Calculated properties

When CsCuTeO3 (C2/m) is calculated with r²SCAN, the atomic volume is 22 A^3/atom. When Y3Mg3RuCl (P4/nmm) is calculated with r2SCAN+rVV10, the atomic volume is 24 A^3/atom. We ran r²SCAN on zirconium nitride chloride (ZrNCl) (P4/nmm) and found that its atomic volume is 18 A^3/atom. Measurements on ZrNCl (R-3m) find a volume of 17.29 Å³/atom (diffraction). We ran r2SCAN+U on monoclinic lithium metatitanate and found that its atomic volume is 9 A^3/atom. Experiment gives it a volume of 8.86 Å³/atom (diffraction). When MgHf3N4 (Pm-3m) is calculated with r²SCAN, the atomic volume is 11 A^3/atom. When Cs2TiH6 (R32) is calculated with r²SCAN, the atomic volume is 23 A^3/atom. We ran r²SCAN on SrCoO2 (Fmmm) and found that its atomic volume is 13 A^3/atom. When KB4O6F (R3) is calculated with r²SCAN, the atomic volume is 17 A^3/atom.